Computed values

[GGA-PBEsol] Al3BNP3 (Amm2, no. 38): ΔEf = -0.58 eV/atom
[r²SCAN+D3(BJ)] α-CdSO4 (Pmn21) (remark: doubtful: it includes the strain energy of another functional's geometry): ΔEf = -1.59 eV/atom [measured: formation enthalpy -926.17 kJ/mol (298 K)]
[WC] HfTi2VO8 (Cm) (remark: doubtful: it includes the strain energy of another functional's geometry): ΔEf = -2.97 eV/atom
[PET-OMat-S (machine-learned potential)] PtAu3Ag (P1, no. 1): ΔEf = -0.02 eV/atom
[r²SCAN] TiO2 (P3_221, no. 154) (remark: doubtful: it includes the strain energy of another functional's geometry): ΔEf = -3.19 eV/atom [measured: TiO2 (rutile, P42/mnm): formation enthalpy -912.7 kJ/mol (298 K)]
[GGA-PBE] GaAlAsSb (P3m1, no. 156) (remark: doubtful: it includes the strain energy of another functional's geometry): ΔEf = -0.26 eV/atom
[BLYP] AuInTe2 (R3m, no. 160) (remark: doubtful: it includes the strain energy of another functional's geometry): ΔEf = -0.29 eV/atom
[GGA-PBEsol] Co2GeSi (P2_1, no. 4) (remark: doubtful: it includes the strain energy of another functional's geometry): ΔEf = -0.49 eV/atom
[GGA-PBEsol] Mn2V2O7 (C2/m, no. 12): ΔEf = -2.09 eV/atom
[SevenNet-0 (machine-learned potential)] B33 HfNi (Cmcm): ΔEf = -0.53 eV/atom [measured: formation enthalpy -96.7 kJ/mol, or -0.501 eV per atom (by direct synthesis calorimetry)]
[GGA-PBEsol] ZnNiTe2 (P-3m1, no. 164): ΔEf = -0.12 eV/atom
[GGA-PBE] ScInAlN3 (Cc, no. 9): ΔEf = -0.94 eV/atom
[LDA] NiSi (Pmmn, no. 59): ΔEf = -0.48 eV/atom [measured: NiSi (Pnma): formation enthalpy -89.6 kJ/mol (298 K)]
[SCAN] 1T-PtSe2 (P-3m1, no. 164) (remark: doubtful: it includes the strain energy of another functional's geometry): ΔEf = -0.49 eV/atom
[LDA] PbCdTe2 (R-3m) (remark: doubtful: it includes the strain energy of another functional's geometry): ΔEf = -0.31 eV/atom
[revPBE+D3(BJ)] Au3AsS3 (R3c, no. 161) (remark: doubtful: it includes the strain energy of another functional's geometry): ΔEf = -0.12 eV/atom
[revTPSS] BiAsSeTe2, two-dimensional (2D) nanosheet (remark: doubtful: it includes the strain energy of another functional's geometry): ΔEf = -0.14 eV/atom
[LDA] NbSe2 (P63/mmc): ΔEf = -0.90 eV/atom
[PBE+D3(BJ)] SbVSe4 (P2/m, no. 10), two-dimensional (2D) nanosheet, 1 ML: ΔEf = -0.27 eV/atom
[r²SCAN] HfZrTi2Si8 (Cm, no. 8): ΔEf = -0.57 eV/atom
[GGA-PBE] NiAs (Cmc2_1, no. 36) (remark: doubtful: it includes the strain energy of another functional's geometry): ΔEf = -0.28 eV/atom [measured: NiAs (hexagonal, P63/mmc): formation enthalpy -72 kJ/mol (298 K)]
[rVV10] NbWTe4 (Cm, no. 8): ΔEf = -0.17 eV/atom
[MACE-MPA-0 (machine-learned potential)] ZrSnS2TeSe, two-dimensional (2D) nanosheet: ΔEf = -0.78 eV/atom
[GGA-PBE] Hf3CoPd2Ge3 (Amm2): ΔEf = -0.72 eV/atom